Calculated properties

GFN1-xTB (tight binding) predicts that Al4P2AsSb (Pmm2, No. 25) (uniaxial strain ε = +1.5% along [100]) has a volume per atom of 22.3 A^3/atom.

Measurements on unstrained In0.5Ga0.5P (alloy, F-43m) find a highest zone-centre phonon of 372 cm⁻¹ (infrared transmission). PBEsol gives CuPt-ordered In0.5Ga0.5P (R3m, No. 160) (uniaxial strain ε = +1% along [0001]) (remark: without LO-TO splitting) an ω_max(Γ) of 346 cm^-1.